Simulation summary

Bi2AlFeO6 [R3]
functional: DFT-r2SCAN
remark: doubtful: it includes the strain energy of another functional's geometry
formation energy from the elements: -1.9 eV/atom

CoAg intermetallic [P4/mmm, No. 123]
functional: DFT-PBEsol
formation energy from the elements: 0.5 eV/atom

indium gallium aluminum nitride In2Ga3AlN6 [Cm, No. 8], under biaxial strain of +3% in the (001) plane, other dimensions fixed
functional: DFT (LDA)
computed minimum vertical band gap: 0.836 eV

AsSiTa [P4/nmm, No. 129]
functional: DFT-PBE
unit-cell parameter a: 3.513 Å
unit-cell edge length c: 7.928 Å
calculated density: 9.636 g/cm³
⟨d_NN⟩: 2.620 Å
observed: a = 3.499, c = 7.857 Å (diffraction)

Al3GaN4 [Pm-3m], +2.25% biaxial strain in the (001) plane
functional: GW (G0W0 from PBEsol)
computed minimum vertical band gap: 3.176 eV
observed: Al0.75Ga0.25N (alloy, wurtzite, P63mc): band gap = 5.25 eV (film, 300 K, deep-UV photoluminescence)

AsNb2P3 [Cm, No. 8], -2.25% uniaxial deformation along [001]
functional: DFT-PBE
V/N: 17 Å^3/atom

magnesia, (111) biaxial strain, ε = -1.6%
functional: DFT-PBE
unit-cell parameter a: 4.209 Å
calculated density: 3.591 g/cm³
⟨d_NN⟩: 2.105 Å
shortest Mg–neighbor distance in the first coordination shell: 2.105 Å
distance from Mg to its farthest first-shell neighbor: 2.105 Å
(111) out-of-plane strain: 0.529 %
observed: unstrained MgO (face-centred cubic, Fm-3m): a = 4.213 Å; unstrained MgO (periclase, Fm-3m): density = 3.57 g/cm³ (ceramic, 298 K)

C6Si5Zr [P3m1, No. 156]
functional: DFT-PBE
remark: without LO-TO splitting
top zone-centre optical mode: 900 1/cm